DFT results

formula, space group, case, lab value, theory, remark, result
orthorhombic iron tetraboride, -, -, "a = 4.579, b = 5.298, c = 2.999 Å (orthorhombic Pnnm, single crystal X-ray diffraction, on the paper's own axes)", DFT (PBEsol), -, lattice constant a 4.470 angstrom; length of lattice vector b 5.265 angstrom; unit-cell parameter c 2.990 angstrom; density 4.676 g/cm3; mean nearest-neighbor separation 1.759 angstrom; minimum nearest-neighbour distance 1.701 angstrom
MgCd6Te7, Cm, "substitutional zinc impurity at the cadmium site (Zn_Cd) (site 3 of 3), 1 of 12 replaced", -, r2SCAN meta-GGA, -, lattice constant a 7.973 angstrom; length of lattice vector b 32.25 angstrom; unit-cell parameter c 4.608 angstrom; average nearest-neighbor distance at the 4-coordinate dopant site 2.679 angstrom; relative change in volume per atom -1.455 %
LaY4LuO9, Cm, "S substituting for O (next to 2 La and 3 Y), 1 in 27", -, r2SCAN meta-GGA, -, lattice constant a 13.91 angstrom; length of lattice vector b 3.577 angstrom; unit-cell parameter c 8.745 angstrom; average nearest-neighbor distance at the 5-coordinate dopant site 2.732 angstrom; relative change in volume per atom 1.843 %
PZT 75/25, Cm, "substitutional sulfur impurity at the oxygen site (S_O) (site 2 of 7), 8.33% S doping", -, HSE06 hybrid DFT, -, theoretical largest spacing between adjacent energy levels near the Fermi level 3.281 eV; theoretical energy of the lowest unoccupied state relative to the highest occupied state 3.281 eV
wurtsalt ZnZrN2, -, "substitutional germanium impurity at the nitrogen site (Ge_N) (6-fold site), 1 of 18 replaced", -, evGW@r2SCAN, doubtful, theoretical largest spacing between adjacent energy levels near the Fermi level 0.977 eV
PtCu, I41/amd, "(001) surface, 15.2 Å film", -, HSE06 hybrid DFT, -, vacuum work function 5.42 eV
Sc7As2Te2, Imm2, "neutral Sc vacancy (5-fold site), 33-atom cell", -, DFT-LDA, "doubtful: the average over energy may be far from the value at the Fermi level itself, and can even change the other way", DOS near E_F (about ±0.4 eV) 1.050 states/eV per atom
TaWS3Se, Cm, -, -, r2SCAN+D3(BJ), -, average spacing between neighboring layers 6.186 angstrom
barium zirconate(11-20), R-3c, 8.9 Å thin film, -, HSE06 hybrid DFT, -, mean nearest-neighbor separation 2.144 angstrom; extent of the slab's atomic coordinates along the surface normal 8.005 angstrom; minimum nearest-neighbour distance 1.908 angstrom
Ba2CaAg2S4, C2/m, "neutral Ag vacancy, 36-atom cell", -, MS1, -, theoretical largest spacing between adjacent energy levels near the Fermi level 2.025 eV; theoretical energy of the lowest unoccupied state relative to the highest occupied state 0.000 eV
MgCd2Sc6In3, C2/m, -, -, r2SCAN meta-GGA, -, E_form -0.43 eV per atom
YSc2Ir3(110), P4/mmm, 6.8 Å thin film, -, DFT (PBEsol), -, vacuum work function 4.15 eV
Sr3CaZr4O12, P-42m, -, -, r2SCAN meta-GGA, -, E_form -3.62 eV per atom
Hf6PdIn2, P-62m, "neutral In-on-Hf antisite (13-fold site), 27-atom cell, from the pure elements", -, HSE06 hybrid DFT, doubtful: it includes the strain energy of another functional's geometry, formation energy 0.40 eV
L12 Pt3In, -, "substitutional antimony impurity at the platinum site (Sb_Pt), 1 of 24 replaced", -, DFT (PBEsol), -, energy of substitution -0.10 eV
Sr2IrCu3Ga4, P-4m2, "neutral Ir interstitial, 30-atom cell", -, N12, -, DOS near E_F (about ±0.4 eV) 0.469 states/eV per atom